Computed values

crystal	space group	case	method	remark	largest spin moment on one atom [μB]	observed
NaCrO$_2$ (sodium chromium oxide)	C2/m	under 8 GPa pressure	GGA-PBEsol	-	2.636	-
Na$_2$CuF$_4$ (sodium copper fluoride)	P2$_1$/c	+3% axial strain along [010] at fixed cross-section	PBE+D4	-	0.760	-
La2RuAlO6	P4/mmm	-	WC	doubtful	0.001	-
VPtS4	P2/m	at 2 GPa	HSE	-	1.455	-
MgCoO$_2$ (magnesium cobalt oxide)	Pmn2$_1$	(010) plane strained biaxially by +1%	PBE+U	-	2.665	-
ScBi$_2$FeO$_6$ (scandium bismuth iron oxide)	R3	+2.25% [11$\bar{2}$0]/[0001] shear strain	revPBE	not the ground state	3.960	-
BaPbRu$_2$O$_6$ (barium lead ruthenium oxide)	P4$_2$/mcm	-	HSE	-	1.359	-
Ba6Mn5O15	R3	-	r²SCAN	-	4.430	-
Na$_2$NiTiO$_4$ (sodium nickel titanium oxide)	P2/m	(100) plane strained biaxially by -0.75%	HSE	-	1.692	-
Sr$_5$ScMn$_2$O$_{10}$ (strontium scandium manganese oxide)	I4/mmm	-	r²SCAN	-	3.290	-
Ni2HfTiO6	R3	-	RPBE	-	1.576	-
SrNiMn$_2$O$_6$ (strontium nickel manganese oxide)	C2/m	-	r²SCAN	-	3.280	-
FeVO$_4$ (iron vanadium oxide)	Cmcm	-	GGA-PBEsol	-	3.844	FeVO4 (P-1): ordered moment 4.51 μB (for Fe, the largest of three sites, along the ellipse's major axis, at 2 K, by neutron diffraction)
CaMnSSe	Cm	+0.8% uniaxial strain along [100]	GGA-PBE	-	4.649	-
LiNi$_2$InF$_8$ (lithium nickel indium fluoride)	I422	-	mBJ	-	1.880	-
Nb$_4$V$_2$Si$_5$ (niobium vanadium silicide)	Ibam	-	GGA-PBE	-	0.000	-